Simulation summary

Sr2Ta2O7 [Cmcm], +3.38% shear, axes [100] and [001] by HSE06 → computed minimum direct band gap 4.390 eV [experiment: unstrained Sr2Ta2O7 (Cmcm): band gap 4.5 eV]
Ba4AsBiO [I4mm] by r2SCAN0 → computed minimum direct band gap 2.058 eV
Mg4SeTe3 [R3m] by HSE06 → computed minimum direct band gap 2.810 eV
Cu2InGaS4 [I-4] by LDA (VWN) → computed minimum direct band gap 0.329 eV
rock-salt BaO [Fm-3m] by LDA → computed minimum direct band gap 1.698 eV [experiment: smallest direct gap 3.98 eV (NaCl type, single crystal, 2 K, direct gap at X point)]
H2InBr5 [P1] by HSE06+D3(BJ) → computed minimum direct band gap 4.026 eV, hole eff. mass (directional harmonic avg.) 1.222 m₀, VRH shear modulus G 4.73 GPa, modulus of elasticity (Hill average) 11.70 GPa, ν_VRH 0.236
1:2 ordered perovskite Ba3CaTa2O9 by evGW0@r2SCAN → computed minimum direct band gap 5.494 eV
Mg2ZnO3 [I4/mmm], under uniaxial strain of +0.8% in the [001] direction by HSE06 → computed minimum direct band gap 5.143 eV
In2Ga3P2As3 [Imm2] by HSE06 → computed minimum direct band gap 1.098 eV
La2Zn2AsSbO2 [P4mm], +0.8% (001) biaxial strain by r2SCANh → computed minimum direct band gap 1.004 eV
Al4GeO8 [C2/m], under uniaxial strain of +1% in the [100] direction by LDA → computed minimum direct band gap 3.930 eV
AuBiS2 [R-3m], -1.5% biaxial strain in the (0001) plane by WC → computed minimum direct band gap 1.587 eV
pyrite FeS2 [Pa-3], 5 GPa by SCAN → computed minimum direct band gap 1.196 eV
Mg2LiInS4 [I-42m] by HISS → computed minimum direct band gap 4.335 eV
MgCd4S2Te3 [R3m] by HSE06 → computed minimum direct band gap 0.964 eV
Pb3MgSe2Te2 [R3m], -1% biaxial strain in the (10-10) plane by HSE06 → computed minimum direct band gap 1.044 eV, energy relative to the unstrained structure 1.408 meV per atom, average of the two in-plane principal stresses (tension taken as positive) -0.771 GPa
Rb2AgInF6 [Fm-3m] by HSE06 → computed minimum direct band gap 3.902 eV
AgTaF6 [P42/mcm] by evGW0@PBEsol → computed minimum direct band gap 7.381 eV
NaLiTe [P4/nmm] by LC-ωPBE → computed minimum direct band gap 7.760 eV
Li4AuNI2 [Immm] by PBEsol → computed minimum direct band gap 0.928 eV
ScInS2 [R-3m] by HSE06 → computed minimum direct band gap 2.191 eV, hole eff. mass (directional harmonic avg.) 0.287 m₀, VRH shear modulus G 28.87 GPa, modulus of elasticity (Hill average) 73.13 GPa, elastic constant C11 98.24 GPa, elastic constant C12 26.09 GPa
Sr2MgS3 [P-3m1], on the lattice of Ca2MgS3 by HSE06 → computed minimum direct band gap 3.937 eV
Ba2La2O5 [C2/m], on the lattice of Ba2Y2O5 by DD-r2SCANH → computed minimum direct band gap 4.853 eV
Mg3ZnO4 [Pmmm] by PBEsol → computed minimum direct band gap 3.451 eV
Ba2PtO4 [Pbam] by HSE06 → computed minimum direct band gap 2.396 eV
NaSr2LiCl6 [R3] by HSE06 → computed minimum direct band gap 6.768 eV
HfSSe [P3m1], -4.5% biaxial strain in (0001), no Poisson relaxation by HSE06+D3(BJ) → computed minimum direct band gap 1.881 eV
LaInS2 [R-3m] by LDA → computed minimum direct band gap 1.590 eV
Bi2OS2 [P4/nmm], +6.75% shear, axes [001] and [100] by rVV10 → computed minimum direct band gap 0.849 eV [experiment: unstrained Bi2OS2 (tetragonal layered, CeOBiS2 type, P4/nmm): band gap 0.99 eV (powder, diffuse reflectance)]
MgZnTe2 [P-4m2], -1.5% biaxial strain in the (001) plane by HSE06 → computed minimum direct band gap 2.634 eV
CuAl3As2Se2 [P-4m2], at the lattice parameters of CuAl3As2Te2 by HISS → computed minimum direct band gap 1.975 eV
CdY4Se7 [Cm], at the lattice parameters of MgY4Se7 by GW (G₀W₀@PBEsol) → computed minimum direct band gap 1.937 eV